First-principles data

At the SevenNet-0 (machine-learned potential) level, YBa2Cu3O7 (space group Pmmm) (-4.5% biaxial strain in the (010) plane) shows an energy relative to the unstrained cell of 31.32 meV/atom and a mean in-plane stress, positive in tension of -8.812 GPa.
At the LDA (VWN) level, a sheet of ordered InSe0.5S0.5 shows a calculated smallest direct gap of 2.036 eV.
At the PBEsol level, Sr2TiVO6 (space group P4/mmm) (+2.25% shear, axes [100] and [001]) shows a magnetic moment of 0.06 μB per atom.
At the rVV10 level, SnZnO2 (space group P4mm) (pressure: 1.5 GPa) shows a hole mass (harmonic mean over directions) of 0.929 m_e.
According to SevenNet-0 (machine-learned potential), ordered YRe2Si0.5Ge0.5C (space group Amm2) (+2.4% biaxial strain parallel to (001)) has a volume of 16.3 Å³ per atom.
According to PBE, LuNbO4 (lutetium orthoniobate) (space group P-4m2) has a volume of 11.5 Å³ per atom.
At the PBE+D3 level, Ga3LuO6 (space group Cm) (remark: without LO-TO splitting) shows a highest zone-center phonon of 710 cm⁻¹.
Measurements on Mo (Im-3m) find a volume of 15.57 Å³/atom (diffraction). According to PBEsol, Mo (molybdenum) has a volume of 15.4 Å³ per atom.
According to WC, a sheet of VSnS4 has a density of states within about 0.2 eV of the Fermi level of 0.434 states/eV per atom, a spin polarisation near the Fermi level of 54.15 % and a largest spin moment on one atom of 0.683 μB.
According to PBE, K2NaGaP2 (space group Ibam) ([010] axis strained by +3%, remaining dimensions unchanged) has an electron effective mass of 0.17 electron masses.
Measurements on unstrained C (Fd-3m) find a volume of 5.67 Å³/atom (303 K, diffraction). According to GFN1-xTB (tight binding), C (space group R-3m) (+1% uniaxial strain along [1-100]) has a volume of 8.8 Å³ per atom.
In the lab, unstrained MnNiGe (NiAs type, P63/mmc) shows a = 4.06 Å. According to PBE, hexagonal MnNiGe (under uniaxial strain of +1.5% in the [1-100] direction) has a lattice constant a of 4.125 Å, a lattice constant c of 5.252 Å, a density of 8.082 g/cm³, a mean distance to the nearest neighbour of 2.450 Å, a shortest distance from Ge to its first shell of neighbours of 2.363 Å and a longest distance from Ge to its first shell of neighbours of 2.739 Å.
At the r²SCAN level, ordered W0.25Mo0.75 (space group C2/m) (-0.5% biaxial strain parallel to (010)) shows a longest distance from Mo to its first shell of neighbours of 2.739 Å and a strain normal to the (010) plane of 0.442 %.
According to PBEsol, Na3Y3Se5S (space group Cm) has a volume of 24.4 Å³ per atom.
At the PBEsol level, AlB2-type tantalum diboride (space group P6/mmm) shows a density of states within about 0.2 eV of the Fermi level of 0.335 states/eV per atom and a mean Fermi velocity of 8.657 10⁵ m/s.
As measured, ScN (Fm-3m) has a Debye temperature of 721 K. At the PET-MAD-S 1.6 (machine-learned potential) level, rocksalt scandium(III) nitride (space group Fm-3m) shows a longitudinal speed of sound in a polycrystal of 9.934 km/s, a transverse speed of sound in a polycrystal of 6.263 km/s and an elastic Debye temperature of 916.5 K.
At the WC level, ordered CsSn0.5Ge0.5Br3 (space group P4/m) shows a volume of 35.8 Å³ per atom.
As measured, SiC (cubic, F-43m) has a smallest direct gap of 6.0 eV (300 K). According to PBE, SiC (carborundum) (space group P3m1) has a calculated smallest direct gap of 2.854 eV.
According to PBEsol, HfSiC2 (space group P3m1) has a formation energy of -0.09 eV per atom.
At the PBEsol level, ZnS (space group P63mc) (-0.75% uniaxial strain along [0001]) shows a mean transverse strain of 0.208 %.
At the EAM (force field) level, FePtNi (space group P3m1) ((0001) in-plane biaxial strain of +2%, no out-of-plane cell relaxation) shows an energy relative to the unstrained cell of 11.90 meV/atom and a mean in-plane stress, positive in tension of 7.500 GPa.
At the r2SCAN+SOC level, a sheet of InScS3 (remark: doubtful) shows an ionization energy of 7.08 eV.
According to PBE, MnAs (manganese monoarsenide) (space group Fm-3m) (remark: doubtful: it includes the strain energy of another functional's geometry) has an energy relative to the Pnma structure of 189.4 meV/atom.
Measurements on unstrained AgAlTe2 (I-42d) find a volume of 29.31 Å³/atom (diffraction). At the SevenNet-l3i5+D3(BJ) (machine-learned potential) level, chalcopyrite silver aluminum ditelluride (+2.25% biaxial strain parallel to (001)) shows a volume of 30.4 Å³ per atom.
According to LDA, Li2Zn (space group P6/mmm) has a bulk modulus of 38 GPa.
According to PBE, CoNiSi4 (space group P4/mmm) (under uniaxial strain of +1% in the [001] direction) has a calculated band gap of 0.00 eV.
According to LDA, NaMoO3 (space group R-3c) (+1% biaxial strain in the (0001) plane, other dimensions held) (remark: doubtful: the cell may not be fully relaxed) has a density of states within about 0.2 eV of the Fermi level of 0.206 states/eV per atom, an energy relative to the unstrained cell of 3.598 meV/atom and a mean in-plane stress, positive in tension of 1.258 GPa.
According to PBEsol, Sr2FeTaO6 (space group P4/mmm) (+1.6% uniaxial strain along [100]) (remark: doubtful) has an energy relative to the unstrained cell of 2.844 meV/atom and a uniaxial stress, positive in tension of 4.500 GPa.
Experiment gives unstrained Co (P63/mmc) a volume of 11.07 Å³/atom (diffraction). At the PBEsol level, hcp Co (space group P63/mmc) (-1.6% biaxial strain in the (0001) plane) shows a volume of 10.1 Å³ per atom.
At the PET-OMat-S+D3(BJ) (machine-learned potential) level, LaScAl2O6 (space group Imm2) (+4.5% biaxial strain parallel to (010)) shows an energy relative to the unstrained cell of 43.14 meV/atom and a mean in-plane stress, positive in tension of 13.87 GPa.
According to AM05, IrAgCuIn (space group Pmmm) has a volume of 15.3 Å³ per atom.
In the lab, Ca2RuO4 (Pbca) shows an ordered moment of 1.3 μB (for Ru, by neutron diffraction, on a powder). According to r²SCAN, Ca2RuO4 (dicalcium ruthenate) (space group Cmce) has a density of states within about 0.4 eV of the Fermi level of 0.220 states/eV per atom, a spin polarisation near the Fermi level of -80.46 % and a largest spin moment on one atom of 1.452 μB.